- ordered CsPbBr1.5I1.5 (space group Pmmm): SevenNet-0 (machine-learned potential) isotropic shear modulus μ (Hill approximation) 6.03 GPa, VRH-averaged elastic modulus E 16.38 GPa
- ordered Ge0.25Si0.75O2 (space group C2): PET-OMat-S (machine-learned potential) mean atomic volume 15.3 Å3/atom
- cubic BaTiO3 (space group Pm-3m), -1.5% biaxial strain in the (110) plane: DFT (PBEsol) mean atomic volume 12.4 Å3/atom [expt.: unstrained BaTiO3 (Pm-3m): volume = 12.86 Å³/atom (diffraction)]
- Ni3AlBi (space group P-6m2): DFT-LDA density of states N(E) averaged over approximately E_F ± 0.2 eV 0.627 states/eV per atom
- Sn2HfGeSi2N8 (space group Pm), ε_biax = -1.6% in the (001) plane: DFT-LDA mean atomic volume 13.1 Å3/atom
- MoAl2 (space group Fm-3m): EAM (force field) (remark: without LO-TO splitting) top zone-centre optical mode 178 cm⁻¹
- ordered Cd0.5Zn0.5S0.5Se0.5 (space group Pmm2): DFT (PBEsol) hole conductivity effective mass (directional harmonic mean) 0.232 m₀
- Ga6PAs2Sb3 (space group P3m1), on the lattice of In6PAs2Sb3: DFT (PBEsol) (remark: without LO-TO splitting) top zone-centre optical mode 276 cm⁻¹
- AuCdIn8 (space group C222): PW91 density of states N(E) averaged over approximately E_F ± 0.2 eV 0.417 states/eV per atom
- Ru9Rh (space group P-6m2), (0001) biaxial strain, ε_∥ = -3%, ε_⊥ = 0: SevenNet-0 (machine-learned potential) strain energy 48.42 meV per atom, average in-plane stress (tensile positive) -20.30 GPa
- Y3Cu2 (space group P6_3/m), ε_biax = +3% in the (11-20) plane: PET-OMat-S (machine-learned potential) mean atomic volume 24.5 Å3/atom
- Hf5GaSn3 (space group P6_3/mcm), ε = -1.5% along [1-100], all other strain components zero: MACE-MPA-0 (machine-learned potential) strain energy 3.678 meV per atom, uniaxial stress (tension positive) -3.859 GPa